DFT results

Within GGA-PBEsol, α-rhombohedral elemental boron is found to have a K0 of 218 GPa. As measured, B (alpha-B, rhombohedral, R-3m) has a bulk modulus of 224 GPa (single crystal, single-crystal XRD under pressure). Y2CuIn (Fm-3m, no. 225) was studied in PET-OMat-S (machine-learned potential), where its K0 equals 62 GPa. AsP5 (Cm, no. 8) was studied in rev-vdW-DF2, where its K0 equals 33 GPa. NaPtPS4 (I4/mcm, no. 140) was studied in MACE-MPA-0 (machine-learned potential), where its K0 equals 25 GPa. Within GGA-PBEsol, SrAgZn2In (Imm2, no. 44) is found to have a K0 of 57 GPa. Within MACE-MPA-0 (machine-learned potential), MnAg2AuS4 (I-42m, no. 121) (remark: doubtful: it relaxed to a cell whose proportions differ from the given one's by over 8%) is found to have a K0 of 59 GPa. La6AsP3Se2 (C2, no. 5) was studied in SevenNet-0 (machine-learned potential), where its K0 equals 68 GPa. BaGd2O3 (C2/m, no. 12) was studied in GGA-PBEsol, where its K0 equals 117 GPa. LiAgGeO3 (P212121) was studied in SevenNet-0 (machine-learned potential), where its K0 equals 62 GPa. Ti2NbMoSi4 (Pmm2) was studied in PET-OMat-S (machine-learned potential), where its K0 equals 143 GPa. LaSr4 (R-3m, no. 166) was studied in PET-OMAD-S (machine-learned potential), where its K0 equals 16 GPa. Within PET-MAD-S 1.6 (machine-learned potential), CaYS2 (P4/mmm, no. 123) is found to have a K0 of 75 GPa.